Computed values

Cu2PF (P-4m2) was studied in PBEsol, where its density equals 5.471 g cm⁻³, its mean NN distance equals 2.165 Å, its unit-cell parameter a equals 2.852 Å, its cell parameter along the c axis equals 6.608 Å and its mean P-site bond distance (CN = 4) equals 2.218 Å.
Within LDA, NiGeAs (F-43m) is found to have a lowest optical phonon frequency at Γ (imaginary shown as negative) of 154.3 1/cm.
Within PBEsol, Al2 In1 P3 (Cm, No. 8) (remark: doubtful) is found to have an effective mass of electrons of 0.35 m₀.
Within rigid-ion Morse (force field), O8 Si3 Zr1 (P-4m2, No. 115) (under biaxial strain of +1.5% in the (001) plane) is found to have a strain energy per atom of 2.477 meV/atom and an average in-plane normal stress (+ tensile, − compressive) of 1.283 GPa.
Within r2SCAN, C1 Ge1 Mn2 Y1 (Cmcm, No. 63) (nonmagnetic calculation) (remark: doubtful: it includes the strain energy of another functional's geometry) is found to have an energy difference ΔE with respect to the ferromagnetically initialised state of 387.4 meV per Mn atom.
Within LDA, Br2 Ni2 O1 S1 (Pmm2, No. 25) (P = 1.5 GPa) is found to have a DOS within ~0.2 eV of E_F of 0.493 states/eV per atom, a spin polarization ratio near the Fermi energy of 9.22 % and a maximum atom-resolved spin moment of 0.305 μ_B.
Within GFN1-xTB (tight binding), B1 N1 (Fmm2, No. 42) (remark: without LO-TO splitting) is found to have a highest phonon wavenumber at q = 0 (without LO–TO splitting) of 1255 1/cm. In the lab, B1 N1 (hexagonal, AA' stacking, P63/mmc) shows a highest zone-centre phonon of 1367 cm⁻¹ (infrared spectroscopy).
HfRhGe (P-62m) (+2% biaxial strain in the (0001) plane) was studied in PBEsol, where its mean atomic volume equals 16.3 Å3/atom.
Within rev-vdW-DF2, C1 Hf1 N1 V1 (R3m, No. 160) is found to have a DOS within ~0.2 eV of E_F of 0.464 states/eV per atom and an avg. Fermi velocity v_F of 3.881 10⁵ m/s.
Within MEAM (force field), Li1 Mg7 (P-6m2, No. 187) (under biaxial strain of +0.5% in the (0001) plane) is found to have a lowest optical phonon frequency at Γ (imaginary shown as negative) of 106.2 1/cm.
ordered Ta0.5Nb0.5W (C2/m, No. 12) (C2/m ordering, 67% unlike pairs) was studied in PET-MAD-S 1.6 (machine-learned potential), where its mean atomic volume equals 16.9 Å3/atom.
C3 Si7 (R3m, No. 160) was studied in PET-OMAD-S (machine-learned potential), where its mean atomic volume equals 13.4 Å3/atom.
rock salt MgS (under uniaxial strain of -1.5% in the [001] direction, other dimensions fixed) was studied in RPBE, where its strain energy per atom equals 2.031 meV/atom and its tension-positive uniaxial stress equals -2.143 GPa.
ordered GaSe0.5S0.5 (P6_3mc, No. 186) (under biaxial strain of +0.75% in the (0001) plane) was studied in HSE06@PBE, where its calculated electronic band gap equals 1.81 eV.
Within HSEsol, TiGeO4 (Cmmm) is found to have a calculated E_g^dir of 2.738 eV.
Within MACE-MPA-0 (machine-learned potential), Pb1 Sb1 (I-4m2, No. 119) is found to have a ΔE_f of 0.05 eV per atom.